Computed values

Compound, Space group, Case, lab value, Functional, Remark, Computed VBM–CBM gap [eV]
ZrTaNb₆, Amm2, +3.6% shear deformation between [001] and [010], -, HISS, -, 0.00
Ge₂Si₃C₂, R3m, 4.5 GPa, -, PBEsol, -, 0.00
AgHgPS4, I-4, -, AgHgPS4 (Pc): band gap = 2.63 eV (optical band gap), PBEsol, -, 1.39
LaCo₂SiN, Cmcm, with the lattice vectors of LaMn₂SiN, -, r2SCAN, -, 0.00
Sr5TaSb3O15, P3m1, -, -, TASK, -, 2.38
C8H6N2O2S4, P-1, -, -, rVV10, -, 1.03
Ba₃Sr₃Ir₃Al₂Ga, Cm, [010] axis strained uniaxially by -0.8%, -, r2SCAN+D3(BJ)-ATM+SOC, -, 0.00
Sc3CoAg2, Cmmm, +1.2% biaxial strain in the (001) plane, -, HISS, -, 0.00
PbGe2Si5, Pmm2, at 2 GPa, -, B1WC, -, 0.52
Cr3Si-type Ti₃Pt, -, -, "band gap = 0 eV (a metal, no gap)", LAK, -, 0.00
FrAgCu₂S₂, C2/m, "C2/m chemical order, 33% hetero-pairs", -, LC-ωPBE, -, 7.19
Sn₅S₂SeTe₂, I4mm, with the lattice vectors of Ge₅S₂SeTe₂, -, r2SCAN, -, 0.00
plutonium trifluoride, P6₃/mmc, -, -, HSE06, -, 3.73
RbYIn₂I₆, R3, -, -, evGW0@r2SCAN, -, 4.54
ScGaBr6, Fm-3m, -, -, LDA, -, 0.19
LaAgIn₅, P4/mmm, -1.5% equibiaxial strain in (001), -, PBEsol, -, 0.00
Ga₂AlB₂P₅, R3m, "R3m chemical order, 36% hetero-pairs", -, HSE06, -, 1.47
Zr2RuPt3Si4, P-4m2, at 15 GPa, -, PBEsol, -, 0.00
PF₄, P1, with the lattice vectors of AsF₄, -, HSE06+D3(BJ), -, 7.14
ordered GeS₀.₇₅Se₀.₂₅, Pmm2, -, -, rev-vdW-DF2, -, 0.44
YNaO₂, P6₃/mmc, with the lattice vectors of YAgO₂, -, PBEsol, -, 2.05
InAl3P4, Amm2, -2% biaxial strain in the (100) plane, -, OFR2, -, 1.47
ordered Hf₀.₂Zr₀.₈Zn, P4/mmm, [100] axis strained uniaxially by +1.6%, -, LDA, -, 0.00
Mn7Ni, Pmmm, -, -, BEEF-vdW, doubtful, 0.00
Zn3Mg3Se2Te4, Cm, on the lattice of Cd3Mg3Se2Te4, -, HSE06, -, 2.04
KTlCdSnSe4, I222, -, -, HSE06, -, 2.74
Bi₂Ge₂O₇, Fd-3m, [001] axis strained uniaxially by +1.2%, -, PBEsol, -, 2.23
RuNb3, P21/m, on the lattice of RuMo3, -, PBEsol, -, 0.00
ordered Ta₀.₅Nb₀.₅S₂, P-3m1, -2% equibiaxial strain in (0001), -, HSE12s, -, 0.00
In2Al3As3Sb2, Imm2, -, -, PBE0, -, 1.69
Zr2OsSi2, C2/m, on the lattice of Zr2FeSi2, -, PBEsol, -, 0.00
FeMnPt4Ni4, P4mm, -, -, HSE06, not the ground state, 0.00